At the DFT-LDA level, Si4Ge3C in P-43m shows a lattice parameter a of 5.195 Å, a volumetric mass density of 4.054 g/cc and a mean nearest-neighbour (NN) spacing of 2.127 Å.
At the PBE0@PBE level, rock-salt cesium chloride shows a calculated smallest valence-to-conduction band gap at the same k-point of 6.966 eV. As measured, CsCl (Pm-3m) has a band gap of 8.3 eV.
According to DFT (PBE), hexagonal BiMg₂ in P6̄m2, #187 has a volume per atom of 26 Å^3/atom.
According to WC, orthorhombic Al₁₃CdCo₂ in Amm2, #38 (-0.5% (001) biaxial strain) has a near-Fermi-level density of states (DOS, window half-width ≈ 0.4 eV) of 0.415 states/eV per atom.
According to PBE+rVV10L, rhombohedral MoSTe in R3m, #160 has a calculated smallest valence-to-conduction band gap at the same k-point of 1.329 eV.
At the MACE-MPA-0 (machine-learned potential) level, SnSrTi2O6 in Amm2 shows a volume per atom of 13 Å^3/atom.
At the GW (G0W0@PBE) level, tetragonal zirconium germanate in P4̄m2, #115 (under 12 GPa pressure) shows a calculated bandgap of 2.6 eV.
According to MACE-MPA-0 (machine-learned potential), hexagonal MoN₃TaW in P6̄, #174 has a formation energy of -0.4 eV/atom.
At the AM05 level, rhombohedral LaO₆ScY₂ in R3, #146 (uniaxial [112̄0] strain of -1%) shows a calculated bandgap of 4.3 eV.
According to DFT (PBEsol), W3Ge2Si4 in Fmm2 (+1.6% biaxial strain in the (010) plane) has an elastic strain energy of 11.55 meV/atom and a ⟨σ_∥⟩ (tension positive) of 7.993 GPa.
According to DFT (PBE), Ge5STe4 in I4/mmm (at 1.5 GPa) has a volume per atom of 25 Å^3/atom.
At the DFT (PBE) level, orthorhombic O₆PbSn₂Sr in Amm2, #38 (remark: doubtful) shows a hole effective mass (harmonic mean over directions) of 1.406 m_e.